crystal; space group; observed; theory; calculated smallest direct gap [eV]
thorium oxyselenide; No. 129; band gap = 1.65 eV (single crystal, single-crystal optical absorption); PBE0; 2.151
ReO3-type tungsten(VI) oxide; -; WO3 (P21/c): smallest direct gap = 3.5 eV (direct optical gap, photoelectrochemical); GW (G0W0 from PBE); 2.228